* SnMn3(311) slab [Fm-3m, no. 225]: DFT-r2SCAN γ_surf 1.19 J/m2
* ZrIn2F6 [P-3m1, no. 164]: HSE06+D3 E_f -2.89 eV per atom
* GaSb (gallium(III) antimonide): DFT-r2SCAN density 5.52 g/cm³, energy above the lowest-energy combination of other phases -235 meV per atom, E_coh 2.93 eV per atom [experiment: density 5.61 g/cm³ (cubic), cohesive energy 580 kJ/mol (zinc blende)]
* zinc-blende indium monobismuthide: DFT-PBEsol K0 36 GPa
* Sc4O4SeS2 [Amm2, no. 38]: r²SCAN, harmonic lowest Γ-point optical phonon frequency (r2SCAN, negative if imaginary) 61 cm^-1, max. phonon frequency at q = 0 (r2SCAN, without NAC) 590 cm^-1, min. cell-doubling phonon freq. (r2SCAN, imaginary as negative) -43 cm^-1, phonon ω_min (r2SCAN, negative if imaginary, else 0) -43 cm^-1, maximum phonon frequency (r2SCAN) 645 cm^-1
* V2BC [Cmcm, no. 63]: anisotropic Eliashberg theory in r²SCAN anisotropic Eliashberg Tc (r2SCAN) 9.3 K
* Cu2Pr4O7 [C2/m, no. 12]: r²SCAN+rVV10 volume 15.1 Å^3/atom
* AgPt5Sc6 [Immm, no. 71]: DFT-r2SCAN modulus of rigidity (G) 38 GPa, Young's modulus E 104 GPa
* CaGeO3 (calcium metagermanate) [Pbca, no. 61]: DFT-r2SCAN E_f -2.52 eV per atom [experiment: CaGeO3 (P-1): formation enthalpy -1280 kJ/mol (298 K, thermochemical tables)]
* Gd2SiO5 [P21/c]: Boltzmann equation in the hybrid HSE06 off-diagonal fraction κOD/κL at 300 K from phonon Boltzmann transport at the HSE06 level 27.08 %, mean frequency-normalised phonon linewidth at 300 K from HSE06 Boltzmann transport 4.08 %
* HgAg2SiTeS3 [Cm, no. 8]: r²SCAN+rVV10 density 5.84 g/cm³, E_coh 3.27 eV per atom
* Mn12Ge5 [R32, no. 155]: DFT-r2SCAN density 6.78 g/cm³, energy above the lowest-energy combination of other phases 27 meV per atom, E_coh 3.56 eV per atom, Fermi-level density of states 0.62 per eV per atom
* ordered HgTe0.8Se0.2 [I-4, no. 82]: r²SCAN+rVV10 density 7.89 g/cm³, energy above the lowest-energy combination of other phases 8 meV per atom, E_coh 1.81 eV per atom, Fermi-level density of states 0.01 per eV per atom
* Al13Fe3(10-10) slab [R3c, no. 161], no spin: DFT-r2SCAN γ_surf 1.46 J/m2
* SnAg2SrSe4 [I222, no. 23]: r²SCAN+rVV10 modulus of rigidity (G) 14 GPa, Young's modulus E 38 GPa
* Pd2Zr(013) slab [Immm, no. 71]: r²SCAN+rVV10 γ_surf 2.13 J/m2
* Mo2TiSi6 [C222, no. 21]: DFT-r2SCAN net magnetization 0.00 μB/atom
* ordered SnSe0.75S0.25 [Pm, no. 6]: the Bethe-Salpeter equation for an X-ray absorption spectrum (on r²SCAN's bands) Bethe–Salpeter S 1s photoabsorption cross section at the lowest-energy peak 0.32 Mb
* GaK3Te3 [P2_1/c, no. 14]: DFT-r2SCAN r2SCAN-BTE κl ∥ a at 300 K 0.46 W/mK, BTE-calculated b-direction phonon thermal conductivity κph at 300 K in r2SCAN 0.39 W/mK, c-axis phonon thermal conductivity κph at T = 300 K (Boltzmann transport equation, r²SCAN meta-GGA) 0.39 W/mK, mean free path above which phonons carry half of the heat at 300 K (Boltzmann transport, r²SCAN) 16.1 nm, κL (avg., isotopically pure, 300 K, r2SCAN-BTE) 0.42 W/mK, 4ph scattering rate Γ_4ph normalised by the total rate for heat-carrying modes at 300 K (BTE with r2SCAN force constants) 9.7 %
* MAX-phase InZr2N: DFT-r2SCAN Drude plasma frequency calculated with r2SCAN 3.74 eV, r2SCAN square-wire resistivity ρ (w = 8 nm, T = 300 K) 47.8 μΩ-cm, phonon contribution to the resistivity at 77 K (Ziman formula, r2SCAN meta-GGA) 3.95 μΩ-cm, r2SCAN Drude scattering time τ at 300 K 11.3 fs, temperature coefficient of the phonon-limited resistivity at 300 K in r2SCAN 0.393 % per K, maximum-to-minimum directional resistivity ratio from the r²SCAN functional 1.14
* V3BaO8 [P2_1/m, no. 11]: Boltzmann equation in r²SCAN+U (remark: without scattering by spins) r2SCAN+U Boltzmann-transport phonon thermal conductivity anisotropy factor (highest/lowest direction) at T = 300 K 2.27, κ_lat along the lowest-conductivity axis (T = 300 K, BTE, r²SCAN+U) 0.87 W/mK, average lattice thermal conductivity at 300 K (r2SCAN+U) 1.40 W/mK
* Ga7ZnCa2 [P-4m2, no. 115]: DFT-r2SCAN volume 19.4 Å^3/atom
* Tc2Y2C3(31-1) slab [C2/m, no. 12]: DFT-r2SCAN E_vac − EF 3.47 eV
* Sn2Zn2SbP3 [C2, no. 5]: DFT-r2SCAN E_f -0.20 eV per atom